Computed values

At the GGA-PBE level, CsCdF2I (Pmmm) shows a lattice parameter a of 4.093 Å, a b-axis lattice constant of 4.433 Å, a lattice parameter c of 15.29 Å, a D_calc of 4.911 g/cm³, a mean NN distance of 2.662 Å and a minimum distance from F to its nearest neighbors of 2.276 Å. At the GGA-PBEsol level, perovskite rubidium manganese fluoride shows a lattice parameter a of 4.207 Å, a D_calc of 4.403 g/cm³ and a mean NN distance of 2.278 Å. As measured, it has a = 4.25 Å and a density of 4.32 g/cm³ (perovskite). According to r²SCAN, Sn₂ZnNa₆ (C2/m, no. 12) (-0.8% biaxial strain in the (010) plane) has a lattice parameter a of 9.921 Å, a b-axis lattice constant of 5.459 Å, a lattice parameter c of 9.211 Å, a D_calc of 2.963 g/cm³, a mean NN distance of 2.961 Å and a minimum distance from Zn to its nearest neighbors of 2.558 Å. When Sn2ZnNa6 (C2/m) is measured, a = 10.077, b = 5.473, c = 9.316 Å (single crystal, 293 K, single-crystal X-ray diffraction, on the paper's own axes). At the rev-vdW-DF2 level, AlIn₂B₃N₆ (P6̄, no. 174) shows a lattice parameter a of 5.104 Å, a lattice parameter c of 6.784 Å, a D_calc of 4.048 g/cm³ and a mean NN distance of 1.601 Å. At the PBE+U level, Hg4CrGaO7 (P63/mmc) shows a lattice parameter a of 3.397 Å and a lattice parameter c of 38.55 Å. According to PBE+U, 6H hexagonal perovskite MoCr₂Ba₃O₉ has a lattice parameter a of 5.764 Å and a lattice parameter c of 14.18 Å. Measurements on it find a = 5.72, c = 14 Å (hexagonal BaTiO3 type). At the PBE+D3(BJ) level, BiSb₃Se₂Te₄ (R3m, no. 160) shows a lattice parameter a of 4.218 Å, a lattice parameter c of 58.66 Å, a D_calc of 6.850 g/cm³, a mean NN distance of 2.985 Å, a minimum distance from Bi to its nearest neighbors of 3.034 Å and a maximum distance from Bi to its first-shell neighbors of 3.085 Å. According to r²SCAN, Mo3AlC2 (P63/mmc) (+2.4% biaxial strain in the (0001) plane) has a lattice parameter a of 3.122 Å, a lattice parameter c of 18.14 Å, a D_calc of 7.348 g/cm³, a mean NN distance of 2.239 Å, a minimum distance from Mo to its nearest neighbors of 2.098 Å and a maximum distance from Mo to its first-shell neighbors of 2.215 Å. According to GGA-PBEsol, AgNiV (Imm2, no. 44) has a lattice parameter a of 2.660 Å, a b-axis lattice constant of 3.613 Å, a lattice parameter c of 8.211 Å, a D_calc of 9.153 g/cm³ and a mean NN distance of 2.553 Å. According to r²SCAN, Cd₂MgS₃ (P6₃mc, no. 186) (at 1.5 GPa) has a lattice parameter a of 4.084 Å, a lattice parameter c of 19.88 Å, a D_calc of 3.993 g/cm³, a mean NN distance of 2.477 Å, a minimum distance from S to its nearest neighbors of 2.429 Å and a maximum distance from S to its first-shell neighbors of 2.532 Å. At the GGA-PBEsol level, lithium metagermanate (Cmc2₁, no. 36) (-2.4% biaxial strain in the (001) plane) shows a lattice parameter a of 9.381 Å, a b-axis lattice constant of 5.333 Å, a lattice parameter c of 4.936 Å, a D_calc of 3.618 g/cm³, a mean NN distance of 1.795 Å and a minimum distance from Li to its nearest neighbors of 1.893 Å. Measurements on Li2GeO3 (Cmc21) find a = 9.634, b = 5.481, c = 4.843 Å (diffraction, on the paper's own axes). Measurements on unstrained Li2GeO3 (orthorhombic, Cmc21) find a density of 3.53 g/cm³. According to r²SCAN, Hf8C3N3 (C2/m) (+2% biaxial strain in the (001) plane) has a lattice parameter a of 10.46 Å, a b-axis lattice constant of 4.650 Å, a lattice parameter c of 9.033 Å, a D_calc of 12.78 g/cm³, a mean NN distance of 2.240 Å and a minimum distance from Hf to its nearest neighbors of 2.208 Å.